Simulation summary

[HSE06 hybrid DFT] FeMnMo2V4 in Pmm2, #25: N(E) within ~0.4 eV of EF = 0.370 states/eV per atom
[MACE-MPA-0 (machine-learned potential)] PdPtSi in P4/nmm, #129: compression modulus = 181 GPa
[HISS] Ba2ScBiN6 in P4/mmm, 1 + 1 superlattice: calculated Eg = 0.0 eV
[SevenNet-l3i5 (machine-learned potential)] Au4TiCu in Amm2, 1 + 1 superlattice: Voigt–Reuss–Hill shear modulus = 15.83 GPa, isotropic Young's modulus in the Voigt–Reuss–Hill (VRH) scheme = 45.60 GPa, maximum zone-centre vibrational frequency of the computational cell = 183.7 cm-1, Poisson's ratio from the Hill-averaged bulk and shear moduli = 0.440, longitudinal wave speed cL in a polycrystal = 3.176 km/s, polycrystalline transverse sound velocity = 1.037 km/s
[r2SCAN meta-GGA] BiSSc3Se in Pmmm, #47, 1:1 superlattice: calculated Eg = 0.0 eV
[PET-OMat-S (machine-learned potential)] bct tin in I4/mmm, #139 (remark: doubtful: it relaxed to a cell whose proportions differ from the given one's by over 8%): average volume per atom = 28 Å^3/atom; vs experiment: volume 29.51 Å³/atom (diffraction)
[v2-sregTM] AuIn2SbSn2 in P2/m, #10, 1:1 superlattice: N(E) within ~0.4 eV of EF = 0.413 states/eV per atom
[AK13] Rb2AgAuC4 in P-4m2, 2 + 2 superlattice: effective mass of electrons = 0.53 m0
[r²SCAN+SOC] Au2CaSrZn2 in Pmc2_1, #26, 1:1 superlattice (remark: doubtful: it includes the strain energy of another functional's geometry): enthalpy of formation = -0.6 eV per atom
[MACE-MPA-0 (machine-learned potential)] Cu3MoNi3Ta in P-6m2, #187, 1:1 superlattice: elastic stiffness c44 = 58.71 GPa, maximum zone-centre vibrational frequency of the computational cell = 225.8 cm-1, Poisson's ratio from the Hill-averaged bulk and shear moduli = 0.352, longitudinal wave speed cL in a polycrystal = 4.914 km/s, polycrystalline transverse sound velocity = 2.349 km/s, Debye temperature ΘD from the average sound velocity = 337.0 K
[HISS] AlGaNi2Pd2Pt2 in Pmmm, #47, 2:2 superlattice (remark: doubtful): average volume per atom = 14 Å^3/atom
[HSE06 hybrid DFT] B2In in P6/mmm, #191: elastic stiffness c33 = 190.6 GPa, elastic stiffness c44 = 15.68 GPa, Poisson's ratio from the Hill-averaged bulk and shear moduli = 0.315, longitudinal wave speed cL in a polycrystal = 5.723 km/s, polycrystalline transverse sound velocity = 2.976 km/s, Debye temperature ΘD from the average sound velocity = 439.0 K
[PET-OMat-S (machine-learned potential)] RuTa2V in P4/mmm, #123: elastic stiffness c44 = 88.16 GPa, maximum zone-centre vibrational frequency of the computational cell = 286.9 cm-1, Poisson's ratio from the Hill-averaged bulk and shear moduli = 0.318, longitudinal wave speed cL in a polycrystal = 5.059 km/s, polycrystalline transverse sound velocity = 2.612 km/s, Debye temperature ΘD from the average sound velocity = 346.8 K
[HSE06 hybrid DFT] MnSeTe, sheet (remark: doubtful: it includes the strain energy of another functional's geometry): enthalpy of formation = -0.4 eV per atom
[HISS] L10 FeNi in P4/mmm, #123 (remark: doubtful: the result may have an error that comes from the set-up or the analysis): elastic stiffness c11 = 1.46 GPa, elastic stiffness c12 = 103.8 GPa, elastic stiffness c13 = 261.3 GPa, elastic stiffness c33 = 165.0 GPa, elastic stiffness c44 = -218.9 GPa
[PBEsol+DMFT] AlB2-type niobium diboride: max. long-lived d moment (PM state) = 0.100 Bohr magnetons, max. instantaneous d moment = 1.676 Bohr magnetons, quasiparticle mass enhancement 1/Z = 1.062
[r2SCAN meta-GGA] CoMoTi2 in P4/mmm, #123: N(E) within ~0.4 eV of EF = 0.783 states/eV per atom, spin polarisation in the vicinity of the Fermi level = 4.06 %, maximum site-projected spin moment = 1.120 Bohr magnetons
[SevenNet-0 (machine-learned potential)] NiRhW in C2/m, #12, 2:2 superlattice: enthalpy of formation = -0.2 eV per atom
[r2SCAN meta-GGA] As2Eu4O in I4/mmm, #139: average volume per atom = 25 Å^3/atom; vs experiment: volume 26.57 Å³/atom (diffraction)
[MS-PBEl] Ni2PdTa in Pmmn, #59 (remark: doubtful: it includes the strain energy of another functional's geometry): enthalpy of formation = -0.3 eV per atom
[r2SCAN meta-GGA] MnCoN2 in P-4m2, 1 + 1 superlattice: ρ = 6.244 g/cm3, average nearest-neighbor distance ⟨dNN⟩ = 1.816 Å, length of lattice vector a = 2.991 Å, unit cell dimension c = 4.218 Å, average bond length from Co to its 4 closest atoms = 1.859 Å, average bond length from Mn to its 4 closest atoms = 1.802 Å
[r2SCAN meta-GGA] CrFeInY2 in Pmma, #51, 2:2 superlattice: ρ = 6.275 g/cm3, average nearest-neighbor distance ⟨dNN⟩ = 2.596 Å, length of lattice vector a = 13.73 Å, lattice constant b = 4.427 Å, unit cell dimension c = 6.972 Å, average bond length from Fe to its 2 closest atoms = 2.130 Å
[PBEsol+DMFT] Ni4Pt in I4/m, #87: max. long-lived d moment (PM state) = 0.330 Bohr magnetons, max. instantaneous d moment = 1.052 Bohr magnetons, quasiparticle mass enhancement 1/Z = 2.075
[GGA-PBEsol] CaSSeY in P4mm, #99, 4:4 superlattice: N(E) within ~0.4 eV of EF = 0.293 states/eV per atom